First-principles data

formula  space group  system  functional  remark  cell volume per atom [Å³ per atom]  experiment
Ba2CdN2  I4/mmm  -  r²SCAN  -  24.1  -
Ti₄NiAg  P4/mmm, No. 123  -2% biaxial strain in the (110) plane  HSE06  -  15.5  -
Ba2HfTaO6  P4/mmm  +1% biaxial strain in the (110) plane  r²SCAN  -  14.3  -
PtNiSi  P4/nmm, No. 129  -  r²SCAN  -  12.6  -
C₁₂H₆N₂O₂S₂  P2₁/c, No. 14  at 2 GPa  rVV10  doubtful: the cell isn't fully relaxed  10.3  C12H6N2O2S2 (P21/c) at ambient pressure: volume 11.47 Å³/atom (171 K, diffraction)
Mg₃SiS₂F₆  P-3m1, No. 164  -  r²SCAN+D3(BJ)  -  12.8  -
Cs₂AgAuS₂  P-6m2, No. 187  -  vdW-DF3-opt1  -  28.3  -
Ca₄Cu₈GaGeAs₆  I-42m, No. 121  -  HSE06  -  17.7  -